DFT results

| Compound | Symmetry | System | Functional | Remark | Result | experimental value |
|---|---|---|---|---|---|---|
| K2NaAlF6 | Fm-3m | - | DFT-r2SCAN | - | volume 13.1 Å³ per atom | volume 13.36 Å³/atom (diffraction) |
| NbO$_{6}$Sr$_{2}$Ti | No. 87 | - | r2SCAN+rVV10 | doubtful: it includes the strain energy of another functional's geometry | formation energy -3.34 eV per atom | - |
| Cl$_{2}$MgNa$_{4}$Te$_{2}$ | No. 139 | -0.75% strain applied along the [110] axis | DFT-PBE | - | mean transverse strain 0.236 % | - |
| AgSn2 | Fm-3m | - | DFT-PBE | - | density 7.274 g/cm³; mean distance to the nearest neighbour 2.947 Å; lattice constant a 6.806 Å; mean distance from the Ag site to its 8 nearest neighbours 2.947 Å | - |